Simulation summary

S [No. 67] by LDA (remark: doubtful: it relaxed to a cell whose proportions differ from the given one's by over 8%; without LO-TO splitting) => maximum zone-center phonon frequency (no LO-TO splitting) 726 cm-1 [experimental value: S (orthorhombic S8, Fddd): highest zone-centre phonon = 470 cm⁻¹ (powder, Raman)]
orthorhombic Cu₂GeSe₃, biaxial ε∥ = -1%, (001) plane by PBEsol => mean density of states in a window of roughly ±0.2 eV centred on EF 0.144 states/eV per atom, E_strain 0.999 meV atom⁻¹, mean in-plane stress σ∥ (positive = tensile) -0.781 GPa
Sc₂Zr₂BiSb [No. 107] by PBEsol (remark: without LO-TO splitting) => maximum zone-center phonon frequency (no LO-TO splitting) 225 cm-1
C40 TiSi₂ [No. 180] by rSCAN => mean density of states in a window of roughly ±0.2 eV centred on EF 0.387 states/eV per atom
Mg5Zn [P-62m] by LAK => E_f 0.00 eV/atom
TiNbMo₄ [No. 164] by HISS => volume per atom 15.7 Å³ per atom
LaAsO₄ [No. 141] by HISS => highest Γ-point phonon frequency of the simulation cell 911.8 cm-1
Tl₂HfBr₂I₄ [No. 12] by TM => volume per atom 35.8 Å³ per atom
In₂Ga₂SbAs₃ [No. 5] by PBEsol => polycrystalline longitudinal sound velocity 4.203 km/s, polycrystalline transverse sound velocity 2.349 km/s, Debye temperature from elastic constants 260.4 K
Zr3V3C5N [P4/mmm], on the lattice of Ti3V3C5N by HSE12 => calculated Eg 0.00 eV
ZrNb₂ReS₈ [No. 156], biaxial ε∥ = +1.6%, (0001) plane by vdW-DF => mean density of states in a window of roughly ±0.4 eV centred on EF 0.609 states/eV per atom
Pd2Cu2InSn [I4mm], -0.8% biaxial strain in the (110) plane by PET-OMAD-S (machine-learned potential) => E_strain 1.361 meV atom⁻¹, mean in-plane stress σ∥ (positive = tensile) -1.566 GPa
TiPdB [No. 164] by mBEEF => mean density of states in a window of roughly ±0.2 eV centred on EF 0.377 states/eV per atom
Mg₂Si [No. 225] by PBEsol => volume per atom 21.1 Å³ per atom [experimental value: volume = 21.34 Å³/atom (diffraction)]
In₅N₂PAs₂ [No. 160] by PBEsol => mean density of states in a window of roughly ±0.2 eV centred on EF 0.121 states/eV per atom
V₂WTa₂ [No. 166], constrained to the V₂WMo₂ lattice by r2SCAN => ρ0λ along c 5.222 10⁻¹⁶ Ω m²